[optB88-vdW] ZnCd2MgSe4 in Cm: harmonic mean of the directional hole effective masses = 0.249 m_0
[DFT-r2SCAN] SnPbRb2F6 in P4/mmm: harmonic mean of the directional hole effective masses = 0.304 m_0
[DFT-PBE] PbMg3F8 in Cmmm (remark: doubtful): harmonic mean of the directional hole effective masses = 1.761 m_0
[DFT-PBE] LiZnPO4 in I-4, -2% uniaxial strain along [001]: harmonic mean of the directional hole effective masses = 2.829 m_0
[DFT-r2SCAN] Hg6CdCaS8 in P-42m: harmonic mean of the directional hole effective masses = 0.224 m_0
[revPBE] GaIn2Sc2N5 in R3m: harmonic mean of the directional hole effective masses = 0.465 m_0
[DFT-PBE] phenacite-type Ge3N4, +2% [0001] uniaxial strain: harmonic mean of the directional hole effective masses = 1.533 m_0, strain energy E_s = 5.291 meV/atom, uniaxial tensile stress (negative in compression) = 6.702 GPa
[DFT-PBEsol] Ag5PS4Cl2 in Amm2 (remark: doubtful): harmonic mean of the directional hole effective masses = 0.884 m_0
[DFT-PBE] ordered Ge0.25Si0.75O2 in C2/m, using the SnSi3O8 cell parameters: harmonic mean of the directional hole effective masses = 1.358 m_0
[DFT-PBEsol] PbAg2GeSe4 in Ama2: harmonic mean of the directional hole effective masses = 0.566 m_0
[PBEsol+D3] zinc-blende GaP in F-43m, (001)-plane biaxial strain: +1.2%: harmonic mean of the directional hole effective masses = 0.181 m_0 [lab value: unstrained GaP (F-43m): hole mass = 0.6 m_e (single value)]
[DFT-PBEsol] cubic CsPbBr3 in Pm-3m, +0.75% biaxial strain in the (001) plane: harmonic mean of the directional hole effective masses = 0.119 m_0 [lab value: unstrained CsPbBr3 (Pnma): hole mass = 0.24 m_e (single crystal, angle-resolved photoelectron spectroscopy)]
[DFT-PBEsol] TiZrHf2Ba4O12 in I4mm, -1.5% uniaxial deformation along [100], cell otherwise fixed (remark: doubtful): harmonic mean of the directional hole effective masses = 1.236 m_0
[SCAN] Ba2TiSnO6 in P4/mmm, +1.2% uniaxial strain along [001] (remark: doubtful): harmonic mean of the directional hole effective masses = 1.167 m_0
[DFT-PBE] Zn2CdMgO4 in Pm, (001)-plane biaxial strain: +1.6%: harmonic mean of the directional hole effective masses = 0.523 m_0, strain energy E_s = 3.132 meV/atom, average in-plane stress (tensile positive) = 2.460 GPa
[DFT (LDA)] ordered GaTe0.5Se0.5 in P6_3mc: harmonic mean of the directional hole effective masses = 0.128 m_0